According to GW (G0W0 from LDA), 1T-HfSe2 has a theoretical lowest direct band-gap energy E_dir of 2.032 eV. When it is measured, the smallest direct gap is 2.02 eV (1T, reflectivity). According to HSE06, Rb2SnBr4Cl2 [I4/mmm] has a theoretical lowest direct band-gap energy E_dir of 2.490 eV. At the PBE0 level, WMo3Se8 [P-6m2] (sheared by +4.5% between the [0001] and [11-20] axes) shows a theoretical lowest direct band-gap energy E_dir of 2.567 eV. According to GW (G0W0 from PBE), MgZnO2 [P4/mmm] (-1.5% (001) biaxial strain) has a theoretical lowest direct band-gap energy E_dir of 4.557 eV. In the lab, MgZnO2 (alloy, P63mc) shows a band gap of 4.5 eV (film). At the HSE06@PBE level, Mg2SSe [Cm] shows a theoretical lowest direct band-gap energy E_dir of 3.822 eV. At the r2SCAN+rVV10 level, ZnGeP2 [I-42d] (same cell size and shape as CdGeP2) shows a theoretical lowest direct band-gap energy E_dir of 0.966 eV. Measurements on unstrained ZnGeP2 (chalcopyrite, I-42d) find a smallest direct gap of 2.37 eV (300 K, A transition, pseudodirect material). At the HSE06@PBE level, GaAlAsSb [R3m] shows a theoretical lowest direct band-gap energy E_dir of 1.027 eV. At the HSE06@PBE level, SnSi7C8 [Pm] (ε_biax = +1.5% in the (001) plane, all other strains zero) shows a theoretical lowest direct band-gap energy E_dir of 2.601 eV.